Computed values

compound	space group	case	method	remark	result	experiment
Ta2Mn3Co	R-3m	-	SevenNet-0 (machine-learned potential)	-	bulk elastic modulus 190 GPa	-
ScRh2Ga	Cmcm	-	HSE06 hybrid DFT	-	mean density of states in a window of roughly ±0.2 eV centred on E_F 0.371 states/eV per atom	-
AuZn2Ga	P4/mmm	-	SCAN	-	volume 15.6 Å³/atom	-
Mn2AlB2 MAB phase	-	(100) biaxial strain, ε = -1.2%	DFT (PBEsol)	-	maximum first-shell Al–neighbour separation r_max 2.236 Å; ε_zz (z normal to the (100) plane) 0.723 %	-
Cs2PtTeO6	P-3m1	-	DFT (PBEsol)	-	volume 19.2 Å³/atom	-
2H-SiC	P63mc	started as wurtzite	DD-RSH-CAM	-	calculated direct gap E_g,dir 5.260 eV	SiC (cubic, F-43m): smallest direct gap = 6.0 eV (300 K)
Cu2SiTe3	Imm2	-	r2SCAN+SOC	-	E_f -0.10 eV/atom	-
EuAg	Pnma	-	LDA (VWN)	-	mean density of states in a window of roughly ±0.4 eV centred on E_F 3.086 states/eV per atom; spin polarisation in the vicinity of the Fermi level 83.08 %; largest local magnetic moment (spin contribution) 6.793 Bohr magnetons	-
ordered Li2Si0.5Ge0.5S3	Cm	ε_biax = +3% in the (001) plane, all other strains zero	vdW-DF-cx	-	E_strained − E_unstrained 9.293 meV atom⁻¹; mean in-plane stress σ_∥ (positive = tensile) 2.310 GPa	-
Ruddlesden–Popper Sr3Ti2O7	I4/mmm	-1.5% biaxial strain in the (110) plane	PET-OMat-S+D3(BJ) (machine-learned potential)	-	E_strained − E_unstrained 5.675 meV atom⁻¹; mean in-plane stress σ_∥ (positive = tensile) -4.809 GPa	-
MnRh	Pm-3m	spin spiral, turn angle 120°	HSE06 hybrid DFT	-	mean density of states in a window of roughly ±0.4 eV centred on E_F 0.509 states/eV per atom; largest local magnetic moment (spin contribution) 4.121 Bohr magnetons; relative total energy (ferromagnetic start = 0) -34.44 meV per Mn atom	MnRh (tetragonal CuAu (L1_0) type, P4/mmm): ordered moment = 2.3 μB (for Mn, 77 K, neutron diffraction)
Mo3S4	R-3	-	non-SCC DFTB+LJ (tight binding)	doubtful: it relaxed to a cell whose proportions differ from the given one's by over 8%	volume 21.6 Å³/atom	volume = 18.99 Å³/atom (diffraction)
V6MoFe	P4/mmm	-	DFT (PBEsol)	-	volume 12.8 Å³/atom	-
LaNbP2	R-3m	-	r2SCAN-L	-	mean density of states in a window of roughly ±0.2 eV centred on E_F 0.425 states/eV per atom; mean carrier speed at the Fermi energy 3.697 10⁵ m/s	-
MnPd	P4/mmm	(001) biaxial strain, ε = +2%	SevenNet-0 (machine-learned potential)	not the ground state; doubtful: it relaxed to a cell whose proportions differ from the given one's by over 8%	E_strained − E_unstrained -0.014 meV atom⁻¹; mean in-plane stress σ_∥ (positive = tensile) -0.029 GPa	-
HfRhGa	Pnma	-	DFT (PBEsol)	-	θ_D from the mean sound velocity 273.8 K	-